Relaxed structures from a DFT study of Pt on Ga's site in GaP (F-43m)

They can include metastable forms and reference structures, such as a clean host or a free molecule. Learned potentials proposed many of the starting structures, and made any amorphous part.

A periodic cell (Ga26P27Pt, charge +1), relaxed in r2SCAN with forces of up to 0.13 eV/Å left:
54
Lattice="-8.178 0 8.178 0 8.178 8.178 -8.178 8.178 0" pbc="T T T"
Ga -2.738 0.078 2.738
Ga -5.463 2.749 2.713
Ga -2.704 5.388 2.708
Ga -8.155 5.51 2.724
Ga -8.16 10.873 2.745
Ga -5.369 8.132 2.811
P -4.087 4.066 4.091
P -6.79 6.798 4.132
P -9.526 9.537 4.122
Ga -5.443 0.079 5.437
Ga -2.802 8.144 5.373
Ga -5.468 5.388 5.475
Ga -10.899 5.461 5.455
Ga -8.165 8.167 5.474
Ga -10.891 10.925 5.465
Ga -5.46 10.911 5.461
P -6.838 4.018 6.835
P -9.531 6.799 6.826
P -4.124 6.804 6.793
P -12.237 9.537 6.83
P -6.817 9.548 6.821
P -9.532 12.29 6.823
Ga -2.715 5.511 8.147
Pt -8.178 0.158 8.179
Ga -8.178 5.425 8.178
Ga -13.638 5.509 8.206
Ga -10.884 8.167 8.19
Ga -5.47 8.169 8.168
Ga -13.617 10.871 8.191
Ga -8.175 10.919 8.18
Ga -2.744 10.877 8.156
P -9.517 4.017 9.52
P -6.825 6.801 9.53
P -9.536 9.549 9.537
P -4.117 9.541 9.527
P -12.252 12.283 9.547
P -6.822 12.293 9.537
P -9.49 15.088 9.501
P -12.226 6.799 9.565
P -14.914 9.385 9.628
Ga -5.457 5.462 10.897
Ga -8.189 8.169 10.883
Ga -10.895 10.912 10.896
P -9.563 6.803 12.23
P -6.829 9.542 12.236
P -9.548 12.287 12.248
P -12.267 9.572 12.266
P -14.984 12.286 12.284
P -12.268 14.992 12.267
Ga -8.206 5.511 13.636
Ga -8.202 10.876 13.608
P -9.618 9.411 14.909
P -12.284 12.288 14.985
P -15.035 15.088 15.042

A periodic cell (Ga26P27Pt, charge +1, atomic moments summing to 1.3 μB), relaxed in r2SCAN:
54
Lattice="-8.178 0 8.178 0 8.178 8.178 -8.178 8.178 0" pbc="T T T"
Ga -5.445 5.442 0.024
Ga -2.712 0.038 2.715
Ga -5.446 2.728 2.732
Ga -0.019 2.748 2.727
Ga -8.152 5.439 2.74
Ga -2.733 5.46 2.73
P -4.088 4.086 4.089
P -6.813 6.818 4.09
P -9.53 9.539 4.093
Ga -2.733 2.728 5.446
Ga -0.029 5.44 5.437
Ga -5.446 5.46 5.446
Ga -5.466 0.039 5.462
Ga -8.162 2.744 5.453
Ga -10.896 5.46 5.459
Ga -8.173 8.179 5.456
Ga -5.451 10.901 5.452
P -6.817 4.102 6.817
P -9.54 6.822 6.817
P -4.087 6.817 6.814
P -12.265 9.539 6.824
P -6.812 9.541 6.815
P -9.542 12.249 6.813
Ga -10.902 2.745 8.196
Ga -5.452 2.747 8.158
Ga -2.733 5.443 8.151
Ga -8.178 5.468 8.178
Ga -10.902 8.179 8.183
Ga -5.453 8.179 8.173
Ga -8.177 10.898 8.178
Pt -8.173 16.34 8.182
P -9.539 4.102 9.54
P -12.269 6.817 9.542
P -6.814 6.822 9.54
P -15.008 9.526 9.531
P -9.542 9.541 9.542
P -4.09 9.539 9.533
P -6.812 12.25 9.543
P -9.504 14.966 9.513
P -12.27 12.264 9.555
Ga -5.458 5.462 10.898
Ga -13.627 8.184 10.908
Ga -8.183 8.179 10.899
Ga -10.902 10.901 10.905
P -9.543 6.818 12.266
P -12.264 9.549 12.269
P -6.825 9.539 12.264
P -14.98 12.264 12.264
P -9.552 12.264 12.272
P -12.265 14.988 12.269
Ga -10.903 8.185 13.63
P -9.52 9.522 15.011
P -12.262 12.264 14.981
P -15.029 14.965 15.02

A periodic cell (Ga26P27Pt, charge +3), relaxed in r2SCAN with forces of up to 0.12 eV/Å left:
54
Lattice="-8.178 0 8.178 0 8.178 8.178 -8.178 8.178 0" pbc="T T T"
Ga -5.438 5.444 0.036
Ga -2.714 2.738 0.052
Ga -5.429 2.755 2.709
Ga -2.746 5.463 2.725
Ga -5.448 8.156 2.743
Ga -2.751 0.065 2.775
Ga -0.077 2.752 2.758
Ga -8.12 5.438 2.773
P -4.087 4.093 4.091
P -6.818 6.826 4.12
P -9.546 9.541 4.133
Ga -5.429 0.065 5.404
Ga -8.1 2.75 5.418
Ga -0.063 5.442 5.406
Ga -5.431 5.465 5.449
Ga -2.726 8.156 5.434
Ga -2.746 2.752 5.467
Ga -10.886 5.457 5.467
Ga -8.179 8.185 5.484
Ga -5.462 10.895 5.461
P -6.814 4.105 6.813
P -9.543 6.812 6.827
P -4.082 6.825 6.821
P -12.267 9.53 6.822
P -6.812 9.54 6.826
P -9.531 12.263 6.822
Ga -5.462 2.739 8.124
Ga -2.743 5.445 8.14
Ga -8.175 5.47 8.176
Ga -10.898 8.181 8.177
Ga -5.46 8.181 8.178
Ga -8.177 10.902 8.178
Pt -8.179 16.282 8.187
P -9.537 4.108 9.541
P -12.274 6.824 9.536
P -6.812 6.811 9.531
P -15.071 9.5 9.515
P -9.543 9.54 9.53
P -4.088 9.53 9.535
P -6.825 12.263 9.537
P -12.274 12.248 9.559
P -9.525 15.007 9.583
Ga -5.468 5.46 10.889
Ga -8.174 8.188 10.87
Ga -10.893 10.893 10.895
P -9.537 6.827 12.234
P -6.805 9.543 12.224
P -12.266 9.557 12.27
P -9.559 12.247 12.278
P -14.975 12.252 12.261
P -12.266 14.957 12.27
P -9.454 9.496 15.023
P -12.258 12.248 14.978
P -15.012 15.016 14.959

A periodic cell (Ga26P27Pt, charge -1), relaxed in r2SCAN with forces of up to 0.11 eV/Å left:
54
Lattice="-8.178 0 8.178 0 8.178 8.178 -8.178 8.178 0" pbc="T T T"
Ga -10.823 8.176 2.654
P -4.089 4.072 4.089
P -6.808 6.809 4.085
P -9.518 9.544 4.07
Ga -8.172 8.175 5.443
Ga -10.923 10.868 5.443
Ga -5.448 5.454 5.455
Ga -8.19 13.618 5.459
P -6.817 4.092 6.82
P -9.544 6.823 6.816
P -4.066 6.812 6.807
P -12.299 9.537 6.842
P -6.805 9.537 6.81
P -9.555 12.225 6.799
Pt -8.173 0.062 8.183
Ga -8.178 5.461 8.178
Ga -10.922 8.172 8.188
Ga -5.434 8.172 8.167
Ga -13.657 10.921 8.228
Ga -8.178 10.895 8.178
Ga -10.876 13.626 8.173
Ga -5.48 13.625 8.177
P -9.414 14.946 9.445
P -9.537 4.093 9.539
P -12.292 6.812 9.548
P -6.809 6.823 9.542
P -9.55 9.536 9.547
P -4.058 9.537 9.515
P -14.999 9.537 9.571
P -6.801 12.228 9.556
P -12.259 12.285 9.552
Ga -10.911 5.455 10.898
Ga -13.651 8.222 10.9
Ga -8.184 8.175 10.912
Ga -16.312 10.939 10.9
Ga -10.916 10.907 10.917
Ga -5.435 10.87 10.91
Ga -13.617 13.648 10.912
Ga -8.169 13.618 10.896
P -9.549 6.809 12.271
P -12.264 9.533 12.269
P -6.836 9.543 12.286
P -14.973 12.291 12.277
P -9.555 12.287 12.26
P -12.264 15.032 12.27
Ga -10.881 8.224 13.636
Ga -13.615 10.907 13.619
Ga -8.222 10.932 13.64
Ga -10.913 13.643 13.624
Ga -5.533 8.176 13.702
P -9.53 9.532 14.972
P -12.27 12.283 14.985
P -15.12 14.945 15.089
Ga -10.873 10.917 16.306

A periodic cell (Ga26P27Pt, charge -1, atomic moments summing to 1.3 μB), relaxed in r2SCAN with forces of up to 0.12 eV/Å left:
54
Lattice="-8.178 0 8.178 0 8.178 8.178 -8.178 8.178 0" pbc="T T T"
Ga -2.711 0.005 2.712
Ga -8.197 5.492 2.709
Ga -5.417 8.178 2.763
P -4.087 4.08 4.091
P -6.804 6.804 4.102
P -9.536 9.54 4.098
Ga -5.467 0.005 5.466
Ga -5.467 5.424 5.47
Ga -8.173 8.173 5.454
Ga -10.896 10.911 5.46
P -6.825 4.038 6.825
P -9.535 6.804 6.821
P -4.098 6.807 6.806
P -12.259 9.539 6.821
P -6.815 9.544 6.817
P -9.536 12.285 6.817
Pt -8.182 0.15 8.176
Ga -8.178 5.425 8.178
Ga -13.651 5.493 8.162
Ga -2.701 5.496 8.192
Ga -10.902 8.173 8.183
Ga -5.452 8.174 8.174
Ga -13.631 10.871 8.218
Ga -8.177 10.919 8.179
P -9.53 4.038 9.531
P -6.819 6.806 9.536
P -9.539 9.544 9.541
P -4.094 9.54 9.537
P -12.257 12.279 9.543
P -6.817 12.286 9.541
P -9.489 15.053 9.502
P -12.254 6.805 9.552
P -14.937 9.468 9.599
Ga -10.886 5.423 10.888
Ga -8.182 8.174 10.903
Ga -16.314 10.869 10.903
Ga -10.906 10.911 10.908
Ga -5.459 10.911 10.896
Ga -13.629 13.628 10.906
P -9.55 6.806 12.257
P -6.819 9.54 12.26
P -12.267 9.553 12.267
P -14.992 12.278 12.277
P -9.542 12.278 12.258
P -12.267 14.995 12.267
Ga -10.938 8.182 13.595
Ga -13.626 10.911 13.627
Ga -8.223 10.872 13.627
Ga -10.906 13.627 13.627
Ga -8.161 5.496 13.651
P -9.598 9.484 14.93
P -12.276 12.279 14.993
P -15.035 15.054 15.042
Ga -10.904 10.872 16.311

A periodic cell (Ga26P27Pt, charge -3), relaxed in r2SCAN with forces of up to 0.11 eV/Å left:
54
Lattice="-8.178 0 8.178 0 8.178 8.178 -8.178 8.178 0" pbc="T T T"
P -4.089 4.098 4.09
P -6.819 6.818 4.069
P -9.544 9.539 4.08
Ga -8.177 8.177 5.44
Ga -5.464 5.469 5.464
Ga -10.895 10.91 5.462
P -6.814 4.064 6.815
P -9.543 6.804 6.813
P -4.068 6.817 6.822
P -12.278 9.54 6.812
P -6.808 9.547 6.81
P -9.537 12.294 6.819
Pt -8.178 0.022 8.178
Ga -8.177 5.43 8.178
Ga -10.917 8.178 8.178
Ga -5.44 8.178 8.178
Ga -13.658 10.869 8.246
Ga -8.178 10.923 8.178
Ga -10.868 13.668 8.249
P -9.54 4.065 9.541
P -12.287 6.817 9.536
P -6.812 6.804 9.545
P -15.026 9.503 9.511
P -9.545 9.546 9.547
P -4.076 9.539 9.545
P -12.272 12.267 9.537
P -6.818 12.296 9.537
P -9.504 15.034 9.513
Ga -10.894 5.468 10.892
Ga -8.178 8.178 10.917
Ga -13.665 8.251 10.868
Ga -16.291 10.868 10.877
Ga -10.925 10.917 10.927
Ga -5.462 10.911 10.892
Ga -13.621 13.611 10.915
Ga -8.247 13.668 10.87
Ga -10.877 16.297 10.88
P -9.535 6.816 12.287
P -12.265 9.524 12.269
P -6.809 9.539 12.278
P -14.998 12.266 12.262
P -9.534 12.263 12.273
P -12.267 14.983 12.267
Ga -13.607 10.918 13.608
Ga -10.913 13.607 13.619
Ga -10.866 8.251 13.667
Ga -8.246 10.865 13.658
Ga -16.287 13.668 13.665
Ga -13.655 16.297 13.654
P -9.503 9.5 15.028
P -12.26 12.264 15
P -15.025 15.035 15.025
Ga -10.874 10.866 16.287
Ga -13.665 13.669 16.285

A periodic cell (Ga26P27Pt, atomic moments summing to 0.6 μB), relaxed in r2SCAN:
54
Lattice="-8.178 0 8.178 0 8.178 8.178 -8.178 8.178 0" pbc="T T T"
Ga -5.469 5.475 0.014
Ga -2.691 0.031 2.697
Ga -5.448 2.724 2.727
Ga -2.715 5.428 2.713
Ga -8.162 5.468 2.722
Ga -5.413 8.177 2.769
P -4.087 4.078 4.091
P -6.799 6.805 4.105
P -9.526 9.538 4.097
Ga -5.488 0.031 5.481
Ga -2.729 2.724 5.452
Ga -5.459 5.428 5.468
Ga -10.905 5.461 5.453
Ga -0.015 5.473 5.463
Ga -8.168 8.172 5.457
P -6.828 4.056 6.826
P -9.537 6.812 6.82
P -4.094 6.809 6.806
P -12.266 9.536 6.829
P -6.811 9.542 6.816
P -9.542 12.257 6.813
Pt -8.185 0.131 8.173
Ga -8.178 5.444 8.178
Ga -2.702 5.48 8.164
Ga -10.903 8.172 8.186
Ga -5.452 8.173 8.172
Ga -13.636 10.892 8.202
Ga -8.177 10.905 8.179
P -9.528 4.056 9.529
P -6.818 6.812 9.537
P -9.542 9.542 9.543
P -4.087 9.538 9.528
P -12.257 12.282 9.546
P -6.81 12.258 9.547
P -9.445 15.017 9.476
P -12.258 6.807 9.554
P -14.947 9.462 9.6
Ga -5.451 5.461 10.903
Ga -8.185 8.173 10.9
Ga -16.332 10.895 10.907
Ga -10.905 10.909 10.905
P -9.552 6.807 12.256
P -6.828 9.54 12.261
P -12.267 9.558 12.267
P -14.984 12.281 12.276
P -9.552 12.284 12.256
P -12.266 15.006 12.268
Ga -10.941 8.181 13.588
Ga -13.627 10.91 13.63
Ga -8.209 10.901 13.62
P -9.592 9.485 14.926
P -12.277 12.284 14.988
P -15.074 15.016 15.074
Ga -10.902 10.895 16.324

A periodic cell (Ga26P27Pt, atomic moments summing to 1.9 μB), relaxed in r2SCAN:
54
Lattice="-8.178 0 8.178 0 8.178 8.178 -8.178 8.178 0" pbc="T T T"
Ga -2.72 2.725 0.007
Ga -2.728 0.011 2.728
Ga -5.452 2.736 2.727
Ga -0.006 2.727 2.721
Ga -8.176 5.453 2.731
P -4.088 4.095 4.089
P -6.816 6.82 4.087
P -9.542 9.542 4.092
Ga -5.452 5.461 5.449
Ga -5.45 0.011 5.45
Ga -8.173 2.725 5.458
Ga -2.727 2.736 5.45
Ga -10.901 5.451 5.455
Ga -8.178 8.181 5.452
P -6.814 4.095 6.814
P -9.54 6.816 6.815
P -4.088 6.82 6.816
P -12.262 9.542 6.814
P -6.815 9.542 6.817
P -9.54 12.27 6.816
Ga -5.456 2.727 8.169
Ga -13.625 5.453 8.182
Ga -8.178 5.457 8.178
Ga -2.731 5.453 8.173
Ga -10.903 8.181 8.178
Ga -5.452 8.181 8.178
Ga -8.178 10.909 8.178
Pt -8.175 16.328 8.18
P -9.541 4.095 9.543
P -12.268 6.82 9.541
P -6.814 6.816 9.542
P -15.009 9.529 9.524
P -9.539 9.542 9.541
P -4.092 9.542 9.543
P -12.272 12.26 9.549
P -6.815 12.27 9.541
P -9.543 14.988 9.544
Ga -10.905 5.462 10.905
Ga -5.455 5.452 10.902
Ga -13.634 8.191 10.899
Ga -8.178 8.181 10.904
Ga -10.904 10.903 10.906
P -9.539 6.82 12.27
P -12.265 9.546 12.269
P -6.813 9.542 12.265
P -14.985 12.26 12.262
P -9.546 12.26 12.273
P -12.266 14.984 12.268
Ga -8.181 5.453 13.625
Ga -10.896 8.192 13.638
Ga -13.628 10.903 13.629
P -9.519 9.526 15.016
P -12.259 12.259 14.988
P -14.989 14.987 14.991

A periodic cell (Ga26P27Pt, charge +2, atomic moments summing to 0.6 μB), relaxed in r2SCAN:
54
Lattice="-8.178 0 8.178 0 8.178 8.178 -8.178 8.178 0" pbc="T T T"
Ga -2.732 2.726 0.025
Ga -5.43 5.461 0.034
Ga -5.448 2.749 2.715
Ga -0.03 2.724 2.739
Ga -2.722 5.436 2.722
Ga -8.141 5.463 2.746
Ga -2.747 0.071 2.753
Ga -5.41 8.149 2.763
P -4.082 4.08 4.087
P -6.802 6.813 4.109
P -9.528 9.534 4.117
Ga -5.426 0.07 5.418
Ga -8.148 2.723 5.432
Ga -5.444 5.435 5.45
Ga -2.758 8.152 5.41
Ga -2.719 2.748 5.454
Ga -10.889 5.458 5.459
Ga -8.165 8.173 5.472
Ga -5.455 10.897 5.457
P -6.819 4.07 6.817
P -9.532 6.807 6.818
P -4.104 6.818 6.807
P -12.239 9.533 6.816
P -6.812 9.544 6.819
P -9.528 12.273 6.82
Ga -5.436 2.722 8.137
Ga -2.736 5.468 8.134
Ga -8.174 5.451 8.174
Pt -16.348 8.177 8.176
Ga -10.884 8.173 8.179
Ga -5.464 8.177 8.173
Ga -8.173 10.906 8.177
P -9.527 4.072 9.531
P -12.243 6.814 9.545
P -6.815 6.806 9.53
P -14.984 9.452 9.547
P -9.533 9.541 9.533
P -4.103 9.536 9.532
P -6.818 12.274 9.534
P -9.521 15.031 9.539
P -12.261 12.259 9.553
Ga -5.459 5.46 10.889
Ga -8.176 8.175 10.879
Ga -10.89 10.896 10.894
P -9.542 6.817 12.241
P -6.816 9.539 12.236
P -12.262 9.558 12.263
P -14.974 12.26 12.265
P -9.551 12.26 12.264
P -12.263 14.972 12.265
Ga -8.213 5.466 13.606
P -9.54 9.46 14.982
P -12.262 12.26 14.975
P -14.992 15.026 14.998

A periodic cell (Ga63P64Pt, charge +1), relaxed in r2SCAN:
128
Lattice="-10.904 0 10.904 0 10.904 10.904 -10.904 10.904 0" pbc="T T T"
Ga -5.457 5.459 0.003
Ga -2.72 0.048 2.723
Ga -5.456 2.733 2.723
Ga -2.712 5.42 2.712
Ga -8.18 5.461 2.724
Ga -10.877 8.23 2.719
Ga -5.433 8.156 2.731
Ga -10.889 13.6 2.731
Ga -8.086 10.889 2.82
P -4.087 4.08 4.087
P -6.811 6.807 4.093
P -9.515 9.537 4.12
P -12.256 12.265 4.106
Ga -8.18 2.734 5.446
Ga -10.902 5.459 5.447
Ga -2.731 8.157 5.433
Ga -5.452 0.02 5.452
Ga -2.724 2.734 5.458
Ga -5.451 5.446 5.453
Ga -0.005 5.459 5.457
Ga -13.624 8.187 5.454
Ga -8.17 8.154 5.474
Ga -10.893 10.9 5.466
Ga -5.452 10.896 5.452
Ga -8.176 13.64 5.469
P -6.816 4.08 6.817
P -9.543 6.796 6.831
P -4.091 6.809 6.813
P -12.264 9.541 6.821
P -6.815 9.534 6.819
P -14.992 12.269 6.817
P -9.538 12.271 6.824
P -12.266 14.999 6.819
Ga -2.817 10.895 8.084
Ga -8.185 0.048 8.18
Ga -5.448 2.733 8.181
Ga -8.191 5.42 8.192
Ga -13.632 5.457 8.176
Ga -2.724 5.462 8.18
Ga -16.356 8.187 8.184
Ga -10.905 8.173 8.182
Ga -5.468 8.159 8.175
Ga -13.627 10.908 8.181
Ga -8.178 10.901 8.18
Ga -10.903 13.637 8.182
Ga -5.468 13.641 8.174
Ga -8.191 16.38 8.191
P -12.263 6.805 9.545
P -6.829 6.798 9.543
P -14.987 9.541 9.544
P -9.542 9.537 9.542
P -4.112 9.544 9.52
P -12.265 12.271 9.543
P -6.821 12.272 9.539
P -14.989 14.999 9.542
P -9.545 15.005 9.546
P -12.266 17.742 9.542
P -9.559 4.038 9.556
P -17.707 12.264 9.552
Pt -10.907 0.163 10.901
Ga -10.904 5.436 10.904
Ga -5.448 5.458 10.898
Ga -19.095 8.234 10.929
Ga -13.626 8.173 10.903
Ga -8.182 8.174 10.905
Ga -2.709 8.237 10.879
Ga -16.344 10.9 10.914
Ga -10.904 10.904 10.904
Ga -5.464 10.902 10.895
Ga -19.086 13.594 10.919
Ga -13.627 13.637 10.905
Ga -8.181 13.637 10.903
Ga -2.728 13.6 10.883
Ga -10.904 16.377 10.905
P -12.197 20.536 12.215
P -12.25 4.038 12.25
P -14.978 6.797 12.265
P -9.545 6.805 12.263
P -17.692 9.539 12.29
P -12.266 9.537 12.266
P -6.82 9.542 12.264
P -20.374 12.129 12.349
P -14.986 12.271 12.269
P -9.543 12.272 12.265
P -4.099 12.265 12.255
P -17.722 14.988 12.276
P -12.262 15.005 12.262
P -6.818 14.999 12.266
P -14.977 17.749 12.258
P -9.54 17.741 12.268
Ga -8.177 5.457 13.631
Ga -10.903 8.173 13.626
Ga -5.453 8.188 13.624
Ga -13.629 10.9 13.629
Ga -8.181 10.908 13.626
Ga -16.34 13.639 13.631
Ga -10.905 13.637 13.627
Ga -13.617 16.38 13.617
P -12.265 6.797 14.978
P -14.992 9.534 14.992
P -9.543 9.541 14.987
P -17.679 12.296 15.034
P -12.27 12.272 14.985
P -6.816 12.269 14.99
P -20.434 14.991 14.994
P -14.985 15.022 14.982
P -9.542 14.999 14.989
P -17.717 17.728 14.993
P -12.259 17.747 14.979
P -14.982 20.448 14.983
Ga -10.914 10.901 16.342
Ga -13.634 13.642 16.338
Ga -8.183 8.187 16.353
Ga -16.356 16.366 16.356
P -12.29 9.542 17.692
P -15.035 12.297 17.677
P -9.552 12.266 17.703
P -17.729 15.022 17.728
P -12.28 14.994 17.714
P -20.453 17.748 17.733
P -14.994 17.729 17.719
P -17.73 20.448 17.729
Ga -10.931 8.233 19.093
Ga -10.924 13.604 19.071
P -12.341 12.148 20.36
P -14.994 14.992 20.434
P -17.735 17.748 20.454
P -20.506 20.536 20.506

A periodic cell (Ga63P64Pt, charge -1, atomic moments summing to 1.3 μB), relaxed in r2SCAN:
128
Lattice="-10.904 0 10.904 0 10.904 10.904 -10.904 10.904 0" pbc="T T T"
Ga -10.919 8.221 2.7
P -4.086 4.087 4.087
P -6.814 6.813 4.09
P -9.53 9.538 4.095
P -12.265 12.266 4.09
Ga -10.901 10.902 5.446
Ga -5.452 -0.001 5.452
Ga -5.452 5.45 5.452
Ga -8.181 8.175 5.458
Ga -13.625 13.629 5.45
P -6.817 4.087 6.818
P -9.541 6.803 6.821
P -4.088 6.813 6.815
P -12.265 9.539 6.816
P -6.812 9.542 6.814
P -14.992 12.265 6.817
P -9.542 12.269 6.816
P -12.264 14.998 6.814
Ga -8.196 5.427 8.196
Ga -10.904 8.174 8.178
Ga -5.456 8.176 8.182
Ga -13.63 10.9 8.178
Ga -8.177 10.907 8.177
Ga -16.358 13.628 8.183
Ga -10.902 13.636 8.179
Ga -13.623 16.364 8.185
P -12.263 6.809 9.545
P -6.82 6.804 9.542
P -14.993 9.539 9.543
P -9.541 9.54 9.542
P -4.092 9.541 9.532
P -17.719 12.266 9.543
P -12.267 12.269 9.54
P -6.815 12.269 9.543
P -14.993 14.998 9.543
P -9.54 15.002 9.541
P -12.265 17.735 9.541
P -9.552 4.048 9.552
Pt -10.908 0.151 10.9
Ga -10.904 5.43 10.904
Ga -19.111 8.222 10.891
Ga -13.629 8.174 10.904
Ga -8.178 8.174 10.905
Ga -2.692 8.226 10.917
Ga -16.362 10.902 10.907
Ga -10.904 10.906 10.904
Ga -5.446 10.903 10.902
Ga -19.094 13.59 10.941
Ga -13.629 13.636 10.906
Ga -8.178 13.636 10.902
Ga -16.352 16.362 10.914
Ga -10.903 16.374 10.905
P -12.207 20.508 12.217
P -12.255 4.048 12.256
P -14.987 6.803 12.267
P -9.544 6.809 12.264
P -17.714 9.539 12.277
P -12.266 9.54 12.267
P -6.815 9.539 12.265
P -20.393 12.199 12.321
P -14.992 12.269 12.266
P -9.54 12.268 12.268
P -4.086 12.266 12.265
P -17.716 14.994 12.27
P -12.267 15.002 12.267
P -6.813 14.998 12.265
P -14.981 17.736 12.261
P -9.541 17.735 12.269
Ga -13.611 5.427 13.612
Ga -16.35 8.176 13.627
Ga -10.903 8.174 13.63
Ga -13.631 10.907 13.631
Ga -8.178 10.9 13.63
Ga -21.77 13.59 13.619
Ga -16.355 13.634 13.636
Ga -10.905 13.636 13.63
Ga -5.449 13.628 13.625
Ga -19.081 16.355 13.631
Ga -13.63 16.37 13.631
Ga -8.184 16.363 13.624
Ga -16.353 19.081 13.63
Ga -13.602 21.8 13.604
Ga -19.041 10.914 13.671
P -12.266 6.804 14.987
P -14.994 9.542 14.995
P -9.542 9.539 14.993
P -17.693 12.276 15.018
P -12.265 12.269 14.992
P -6.816 12.266 14.992
P -20.442 14.994 14.996
P -14.989 15.001 14.991
P -9.543 14.998 14.995
P -17.719 17.722 14.992
P -12.262 17.733 14.985
P -14.987 20.448 14.987
Ga -13.626 8.176 16.351
Ga -16.356 10.915 16.356
Ga -10.906 10.903 16.362
Ga -19.076 13.633 16.357
Ga -13.634 13.634 16.355
Ga -8.183 13.628 16.358
Ga -21.797 16.362 16.359
Ga -16.356 16.359 16.356
Ga -10.916 16.362 16.353
Ga -19.082 19.081 16.359
Ga -13.63 19.081 16.353
P -12.276 9.541 17.715
P -15.018 12.276 17.693
P -9.542 12.266 17.72
P -17.721 15.001 17.723
P -12.27 14.996 17.714
P -20.45 17.735 17.729
P -14.992 17.721 17.72
P -17.725 20.448 17.725
Ga -13.67 10.918 19.041
Ga -10.889 8.225 19.112
Ga -16.356 13.633 19.078
Ga -10.943 13.594 19.089
Ga -19.08 16.369 19.082
Ga -13.631 16.354 19.081
Ga -16.359 19.081 19.082
Ga -19.108 21.8 19.109
P -12.322 12.213 20.387
P -14.997 14.996 20.442
P -17.728 17.734 20.451
P -20.498 20.509 20.503
Ga -13.62 13.593 21.769
Ga -16.359 16.362 21.797

A periodic cell (Ga63P64Pt, charge -3), relaxed in r2SCAN:
128
Lattice="-10.904 0 10.904 0 10.904 10.904 -10.904 10.904 0" pbc="T T T"
P -4.088 4.09 4.088
P -6.819 6.821 4.085
P -9.549 9.548 4.062
P -12.266 12.263 4.067
Ga -8.195 8.198 5.435
Ga -10.906 10.905 5.431
Ga -13.616 13.62 5.438
Ga -5.452 -0.001 5.452
Ga -5.452 5.459 5.452
P -6.816 4.091 6.816
P -9.539 6.817 6.814
P -4.085 6.821 6.819
P -12.267 9.54 6.811
P -6.814 9.541 6.814
P -14.991 12.273 6.818
P -9.541 12.267 6.81
P -12.27 14.995 6.818
Ga -8.193 5.44 8.193
Ga -10.908 8.175 8.177
Ga -5.436 8.198 8.194
Ga -13.631 10.9 8.176
Ga -8.175 10.909 8.175
Ga -16.371 13.62 8.192
Ga -10.899 13.634 8.175
Ga -13.613 16.378 8.195
P -9.544 4.065 9.545
P -12.266 6.808 9.541
P -6.815 6.817 9.539
P -14.996 9.54 9.54
P -9.54 9.541 9.541
P -17.742 12.264 9.543
P -12.268 12.269 9.54
P -6.808 12.267 9.542
P -14.99 14.994 9.538
P -9.54 14.998 9.541
P -12.26 17.749 9.549
P -4.062 9.547 9.551
Pt -10.905 0.009 10.903
Ga -10.904 5.429 10.905
Ga -13.631 8.175 10.9
Ga -8.177 8.176 10.908
Ga -16.377 10.905 10.902
Ga -10.904 10.906 10.904
Ga -5.431 10.905 10.907
Ga -13.633 13.633 10.909
Ga -8.175 13.633 10.899
Ga -16.354 16.358 10.914
Ga -10.904 16.379 10.904
Ga -19.116 13.595 10.969
Ga -13.594 19.119 10.972
P -20.482 12.231 12.23
P -12.235 20.484 12.236
P -12.263 4.064 12.264
P -14.993 6.817 12.269
P -9.541 6.809 12.267
P -17.746 9.548 12.258
P -12.267 9.541 12.268
P -6.811 9.54 12.268
P -14.998 12.267 12.267
P -9.54 12.269 12.268
P -4.065 12.263 12.266
P -17.711 15.002 12.263
P -12.267 14.998 12.268
P -6.817 14.995 12.27
P -15.002 17.713 12.269
P -9.548 17.749 12.259
Ga -13.615 5.44 13.615
Ga -16.373 8.199 13.613
Ga -10.9 8.176 13.632
Ga -13.632 10.91 13.633
Ga -8.177 10.901 13.632
Ga -19.123 10.97 13.589
Ga -21.744 13.593 13.597
Ga -16.367 13.635 13.636
Ga -10.909 13.633 13.634
Ga -5.437 13.62 13.615
Ga -19.077 16.346 13.635
Ga -13.636 16.365 13.638
Ga -8.196 16.377 13.613
Ga -16.352 19.075 13.637
Ga -10.97 19.122 13.592
Ga -13.6 21.745 13.601
P -12.268 6.817 14.994
P -14.994 9.542 14.994
P -9.54 9.54 14.997
P -17.715 12.263 14.997
P -12.266 12.267 15
P -6.817 12.272 14.991
P -20.449 15.002 14.999
P -14.991 14.988 14.993
P -9.538 14.996 14.992
P -17.72 17.715 14.993
P -12.267 17.714 15.001
P -15.005 20.444 15.004
Ga -19.076 13.634 16.344
Ga -13.636 19.075 16.35
Ga -13.614 8.198 16.372
Ga -16.356 10.924 16.356
Ga -10.902 10.904 16.378
Ga -13.635 13.634 16.369
Ga -8.193 13.62 16.37
Ga -21.797 16.358 16.358
Ga -16.355 16.352 16.357
Ga -10.917 16.358 16.354
Ga -19.075 19.075 16.362
P -12.258 9.547 17.746
P -14.996 12.262 17.716
P -9.542 12.263 17.742
P -17.72 14.988 17.72
P -12.261 15 17.714
P -20.444 17.713 17.71
P -14.991 17.716 17.72
P -17.707 20.444 17.708
Ga -13.589 10.97 19.124
Ga -16.344 13.634 19.077
Ga -10.969 13.593 19.118
Ga -13.634 16.345 19.077
Ga -19.074 16.365 19.075
Ga -21.741 19.12 19.119
Ga -16.361 19.075 19.076
Ga -19.111 21.746 19.111
P -17.71 17.714 20.445
P -12.228 12.23 20.484
P -14.999 15.001 20.45
P -20.477 20.484 20.476
Ga -13.595 13.594 21.742
Ga -19.119 19.121 21.741
Ga -16.358 16.358 21.797
